Calculated properties

PBE0@PBE gives rhombohedral HfSn₃S₈ [R3̄m, No. 166] ((0001) plane strained biaxially by +0.5%) a calculated smallest valence-to-conduction band gap at the same k-point of 2.287 eV. DFT-PBE gives rhombohedral YInAl₂O₆ [R32, No. 155] a calculated smallest valence-to-conduction band gap at the same k-point of 2.234 eV. HSE06@PBE gives tetragonal InAl₇N₈ [P4/mmm, No. 123] ((001) plane strained biaxially by +3%) a calculated smallest valence-to-conduction band gap at the same k-point of 4.230 eV. In experiments on CdSe (F-43m), the band gap is 1.7 eV (sphalerite, 300 K, direct). DFT (LDA) gives zinc-blende CdSe [F-43m] a calculated smallest valence-to-conduction band gap at the same k-point of 0.275 eV. Experiment gives Al0.5In0.5N (alloy, wurtzite, P63mc) an optical gap of 2.56 eV (film, sputtered on sapphire, degenerate n-type 10^20-10^21 cm-3, Burstein-Moss shifted). GW (G₀W₀@PBE) gives trigonal InAlN₂ [P3m1, No. 156] a calculated smallest valence-to-conduction band gap at the same k-point of 1.752 eV. HSE06@PBE gives gahnite (ZnAl₂O₄) ((001)-plane biaxial strain: +2.4%, cell clamped out of plane) a calculated smallest valence-to-conduction band gap at the same k-point of 5.569 eV. When unstrained PbS0.5Se0.5 (alloy, Fm-3m) is measured, the band gap is 0.33 eV (300 K). DFT-HSE06 predicts that rhombohedral Pb₂SSe [R3̄m, No. 166] ((112̄0)-plane biaxial strain: +3%, cell clamped out of plane) has a calculated smallest valence-to-conduction band gap at the same k-point of 1.085 eV. When unstrained CdS (P63mc) is measured, the band gap is 2.4 eV (295 K). PBE+D3(BJ) gives wurtzite CdS [P6₃mc, No. 186] (-1% [112̄0] uniaxial strain) a calculated smallest valence-to-conduction band gap at the same k-point of 1.125 eV. PBEsol+D3(BJ) predicts that a sheet of Bi₅SbTe₉ (isotropic in-plane strain of +0.5%) has a calculated smallest valence-to-conduction band gap at the same k-point of 1.161 eV. AM05 predicts that rhombohedral Al₂PSb [R3m, No. 160] has a calculated smallest valence-to-conduction band gap at the same k-point of 0.412 eV. HSEsol predicts that rhombohedral Cd₂SeTe [R3m, No. 160] ((0001)-plane biaxial strain: +2.4%, cell clamped out of plane) has a calculated smallest valence-to-conduction band gap at the same k-point of 0.829 eV. DFT-HSE06 predicts that trigonal InGa₂As₃ [P3m1, No. 156] has a calculated smallest valence-to-conduction band gap at the same k-point of 0.703 eV.